compound & symmetry & case & theory & result & experiment \\
\hline
AgCrSe$_{4}$Zr & #10 & Mg substitutional on Cr, 1 in 4 & DFT-PBE & lattice constant a 6.463 Å; lattice constant b 3.773 Å; lattice constant c 6.773 Å; mean distance from the doped site to its 6 nearest neighbours 2.755 Å; change in volume per atom 0.106 % & - \\
body-centered cubic Mo & - & - & DFT-PBE & volume 15.8 Å³/atom & volume = 15.59 Å³/atom (diffraction) \\
face-centered cubic Ir(001) surface & - & 7.7 Å film & DFT (r2SCAN) & calculated band gap 0.00 eV & bulk Ir (fcc, Fm-3m): band gap = 0 eV (a metal, no gap) \\
Ge$_{3}$Sn(10$\bar{1}$0) surface & #164 & 3.6 Å film, hydrogen-capped & DFT-PBEsol & surface energy relative to the bulk and H2 molecules 0.308 J/m² & - \\
Mo$_{4}$SSe$_{7}$ & #156 & neutral Mo vacancy (site 4 of 4), 36-atom cell, from the pure elements & r²SCAN+D3(BJ) & formation energy 5.70 eV & - \\
TiWGe2Si2 & C2 & (100) surface, 4.2 Å film & DFT-PBEsol & calculated band gap 0.00 eV & - \\
HfN & P63mc & - & rev-vdW-DF2 & volume 14.6 Å³/atom & HfN (Fm-3m): volume = 11.53 Å³/atom (diffraction) \\
rutile O$_{2}$V(001) surface & - & 5.4 Å film & DFT (LDA) & calculated band gap 0.00 eV & bulk O2V (monoclinic): band gap = 0.7 eV (semiconducting phase below 68 C) \\
AlAsGaInSb$_{2}$ & #6 & neutral Sb on the Ga site (site 1 of 2), 24-atom cell & DFT-PBEsol & calculated gap between filled and empty levels 0.000 eV & - \\
OSSr$_{2}$(11$\bar{2}$0) surface & #166 & 5.9 Å film & DFT-PBE & mean distance to the nearest neighbour 2.591 Å; distance between the film's outermost nuclei 4.553 Å; shortest distance between two atoms 2.396 Å & - \\
Lu$_{2}$O$_{7}$Si$_{2}$(110) surface & #12 & 10.7 Å film & DFT-PBE & calculated band gap 4.01 eV & bulk Lu2O7Si2 (C2/m): optical gap = 7.15 eV (10 K, exciton peak in synchrotron VUV luminescence excitation) \\
Al$_{4}$As$_{5}$Ga & #8 & - & DFT-PBEsol & hole mass (harmonic mean over directions) 0.193 m_e & - \\